DFT results

Crystal & Space group & Functional & Remark & Result & expt. \\
\hline
NbSb5O6 & I4/mmm & GGA-PBEsol & doubtful: the cell and its end members may not have kept one structure & energy of mixing ΔE_mix (reference states: NbO and SbO, both in space group Pm-3m) 39.11 meV atom⁻¹ & - \\
LaMnSi2 & Cmcm & GGA-PBEsol & - & volume per atom 18.0 Å³ per atom & volume = 18.86 Å³/atom (293 K, diffraction) \\